DFT results

MACE-MPA-0+D3(BJ) (machine-learned potential) run on cubic CsO4Cl finished: volume per atom = 21.0 Å³/atom [experimental value: volume 21.01 Å³/atom (diffraction)]
PET-OMAD-S+D3(BJ) (machine-learned potential) run on InTe [R3m], +1.2% isotropic strain within the (0001) plane finished: volume per atom = 33.1 Å³/atom [experimental value: unstrained InTe (Fm-3m): volume 29.22 Å³/atom (diffraction)]
PET-MAD-S 1.6+D3(BJ) (machine-learned potential) run on InGaMgO4 [R3m] finished: volume per atom = 11.5 Å³/atom
GGA-PBEsol run on Ge2SiC [P-4m2], +1% biaxial strain in the (001) plane finished: volume per atom = 16.6 Å³/atom
PET-OMat-S (machine-learned potential) run on TiFeCoPt [P4mm], ε_[110] = +2%, uniaxial finished: volume per atom = 13.7 Å³/atom
GGA-PBEsol run on YScAlN3 [Cm] finished: volume per atom = 11.3 Å³/atom
PBE+D3(BJ) run on MgHgSeTe [R3m] finished: volume per atom = 31.2 Å³/atom
PET-MAD-S 1.6+D3(BJ) (machine-learned potential) run on HfPtS4 [P2/m], +0.75% biaxial strain in the (100) plane finished: volume per atom = 20.7 Å³/atom
LAK run on Y2O2Se [P-3m1] finished: volume per atom = 17.8 Å³/atom
GGA-PBE run on SrHg2Si2 [I4/mmm] finished: volume per atom = 23.5 Å³/atom
LDA run on AgIn2Sn [Cmmm] finished: volume per atom = 22.5 Å³/atom
PET-MAD-S 1.6 (machine-learned potential) run on HfNb3Si4 [Pm] finished: volume per atom = 15.6 Å³/atom
GGA-PBE run on MgAg2In [Fm-3m], ε_[111] = -4.5%, uniaxial finished: volume per atom = 18.9 Å³/atom
GGA-PBE run on calcite-type InBO3, -0.5% isotropic strain within the (0001) plane finished: volume per atom = 11.0 Å³/atom [experimental value: unstrained InBO3 (R-3c): volume 10.36 Å³/atom (296 K, diffraction)]
PET-OMat-S (machine-learned potential) run on HfNb2CN2 [P3m1], -2% isotropic strain within the (11-20) plane finished: volume per atom = 11.2 Å³/atom
GGA-PBE run on MgCdZn2O4 [Amm2], +2.4% isotropic strain within the (001) plane finished: volume per atom = 14.4 Å³/atom
EAM (force field) run on B2 CoAl, ε_[111] = +1%, uniaxial finished: volume per atom = 11.0 Å³/atom
GFN1-xTB (tight binding) run on ordered Ga0.75Al0.25N [Cm], +3% isotropic strain within the (001) plane finished: volume per atom = 13.2 Å³/atom
LDA run on HfZrAs3Se [P4mm] finished: volume per atom = 18.4 Å³/atom
GGA-PBE run on Dy3Fe12Pd8Si6 [Fm-3m] finished: volume per atom = 14.7 Å³/atom
MACE-MPA-0 (machine-learned potential) run on TaMoC2 [C2/m] finished: volume per atom = 11.0 Å³/atom
GGA-PBE run on NbN [Fm-3m] finished: volume per atom = 10.8 Å³/atom [experimental value: volume 10.52 Å³/atom (diffraction)]
MACE-MPA-0 (machine-learned potential) run on Cu2Mn2AsSb [P4mm], +2.4% uniaxial strain along [001] (remark: not the ground state) finished: volume per atom = 16.2 Å³/atom
PBE+D3(BJ) run on BiSbSeTe2 [Cm], +3% isotropic strain within the (001) plane finished: volume per atom = 32.2 Å³/atom
GGA-PBEsol run on ordered Ge0.625Si0.375 [P3m1] finished: volume per atom = 21.9 Å³/atom
MEAM (force field) run on L11 PtCu [R-3m], +2% uniaxial strain along [0001] finished: volume per atom = 13.9 Å³/atom
PET-OMat-S+D3(BJ) (machine-learned potential) run on Ga3Al3P5As [P3m1], -0.5% isotropic strain within the (0001) plane finished: volume per atom = 20.5 Å³/atom
GGA-PBE run on InGa5PAs5 [Cm], +3% biaxial strain in the (010) plane finished: volume per atom = 25.3 Å³/atom
GGA-PBE run on In2GaAlO6 [P-6m2], ε_[0001] = +1.6%, uniaxial finished: volume per atom = 11.7 Å³/atom
PET-OMat-S (machine-learned potential) run on Pd2Si [P6_3/mmc], at p = 3 GPa finished: volume per atom = 14.2 Å³/atom [experimental value: Pd2Si (P-62m) at ambient pressure: volume 13.94 Å³/atom (diffraction)]
PET-MAD-S 1.6 (machine-learned potential) run on Mg3ZnCd2S3Se3 [Cm], -3% uniaxial strain along [010] finished: volume per atom = 24.4 Å³/atom
CHGNet 0.3.0 (machine-learned potential) run on CsSb2Se6 [Fd-3m], at 1.5 GPa finished: volume per atom = 32.1 Å³/atom